Simulation summary

InAlAs2 (R3m) by PBE → hole mass (harmonic mean over directions) 0.082 m_e
PbBr<sub>2</sub>, two-dimensional structure, bilayer, parallel stacking, Br over Br by rev-vdW-DF2 → binding energy of the two layers 0.092 J/m²
ordered In<sub>0.5</sub>Al<sub>0.5</sub>As<sub>0.5</sub>Sb<sub>0.5</sub> (Pmm2, orthorhombic) by LDA → theoretical band gap 0.00 eV
BiLa<sub>4</sub>SbO<sub>4</sub> (P4/mmm, tetragonal), superlattice period 1 + 1 by MACE-MPA-0 (machine-learned potential) → shear modulus (Hill average) 30.09 GPa, Young's modulus (Hill average) 79.00 GPa, Poisson's ratio (Hill average) 0.312, longitudinal speed of sound in a polycrystal 4.030 km/s, transverse speed of sound in a polycrystal 2.104 km/s, elastic Debye temperature 245.7 K
PtNiSe2, sheet by LDA (remark: doubtful: it includes the strain energy of another functional's geometry) → energy of formation -0.14 eV per atom
Cs4PdPtC4 (P-3m1), 1 + 1 superlattice by PET-MAD-S 1.6 (machine-learned potential) → volume 29.1 Å³ per atom
MoS2, sheet, two layers, parallel, S over Mo by PBE+D3(BJ) → binding energy of the two layers 0.503 J/m²
HfSnO<sub>4</sub> (Cmmm, orthorhombic) by PBE → energy of formation -2.59 eV per atom
PbSnCSi (Pmm2, orthorhombic), superlattice period 3 + 3 by PET-OMAD-S (machine-learned potential) → energy of formation 0.87 eV per atom
InPd<sub>2</sub>Ni<sub>2</sub>Au<sub>2</sub>Ge (P3m1, trigonal), superlattice period 2 + 2 by PBEsol → energy of formation 0.06 eV per atom
Y2PtAuZn2 (P4mm), 1 + 1 superlattice by PBE (remark: doubtful: it includes the strain energy of another functional's geometry) → energy of formation -0.65 eV per atom
ordered Ba<sub>0.5</sub>Ca<sub>0.5</sub>NbO<sub>3</sub> (Amm2, orthorhombic) by LAK (remark: doubtful) → density of states within about 0.4 eV of the Fermi level 0.257 states/eV per atom
ordered In<sub>0.5</sub>Al<sub>0.25</sub>Ga<sub>0.25</sub>P<sub>0.5</sub>As<sub>0.5</sub> (Pm, monoclinic), superlattice period 3 + 3 by LDA → hole mass (harmonic mean over directions) 0.119 m_e
SiSe<sub>2</sub> (Ibam, orthorhombic) by r2SCAN → hole mass (harmonic mean over directions) 1.175 m_e
ZrClF (P63/mmc) by LDA → density of states within about 0.4 eV of the Fermi level 0.828 states/eV per atom
Co2Pt3Ni3 (Pmmm) by PET-OMat-S (machine-learned potential) → volume 12.8 Å³ per atom
WSTe, two-dimensional structure, double layer, interlayer rotation 180°, S at the Te top site by PBE+D3(BJ) (remark: doubtful: the gap is so narrow that the bands may be crossed or inverted) → theoretical band gap 0.10 eV
MoSe<sub>2</sub>, two-dimensional structure, 2L, parallel, top-layer Se over bottom-layer Mo by HSE06@PBE (remark: doubtful) → ionization potential 5.21 eV
InS, two-dimensional structure, bilayer, parallel stacking, S over S by LDA → theoretical band gap 1.32 eV
Au<sub>2</sub>PtPd (P-6m2, hexagonal), superlattice period 1 + 1 by EAM (force field) → elastic constant C44 29.20 GPa
Co<sub>2</sub>Fe (P-6m2, hexagonal) by PET-OMat-S (machine-learned potential) → energy of formation 0.05 eV per atom
PtSSe, two-dimensional structure, double layer, interlayer rotation 180°, Se at the S top site by PBE (remark: doubtful) → electron affinity 5.43 eV
TiVGe2Si2 (F222), 1 + 1 superlattice by optB88-vdW → density of states within about 0.4 eV of the Fermi level 0.417 states/eV per atom
In<sub>2</sub>AgNaSe<sub>4</sub> (I-4, tetragonal), superlattice period 1 + 1 by r2SCAN → volume 29.3 Å³ per atom
Sc2ZrAs2Se2 (Pmmm) by PBEsol → volume 21.9 Å³ per atom
PtSrAs (P6<sub>3</sub>/mmc, hexagonal) by PBE (remark: doubtful: it includes the strain energy of another functional's geometry) → energy of formation -0.94 eV per atom
Pd (Fm-3m) by AM05 → volume 14.6 Å³ per atom [measured: volume 14.71 Å³/atom (diffraction)]
ZrCl4 (P2/c) by LDA → volume 24.8 Å³ per atom [measured: volume 27.82 Å³/atom (diffraction)]
PtO2, sheet, two layers, turned 180°, O over a deeper O by HSE06@PBE → electron affinity 5.13 eV
Zn2AsBr, sheet by PBE+D3(BJ) → electron affinity 4.04 eV
AlScGa<sub>2</sub>As<sub>4</sub> (Pm, monoclinic), superlattice period 1 + 1 by PBE → mean distance from Al to its 4 nearest neighbours 2.501 Å, mean distance from Sc to its 4 nearest neighbours 2.607 Å
fluorite-type NiSi<sub>2</sub> by PBEsol → lattice constant a 5.389 Å, density 4.874 g/cm³, mean distance to the nearest neighbour 2.334 Å, mean distance from Ni to its 8 nearest neighbours 2.334 Å [measured: a = 5.395 Å (fluorite), density 4.8 g/cm³ (cubic, calculated from X-ray lattice constants)]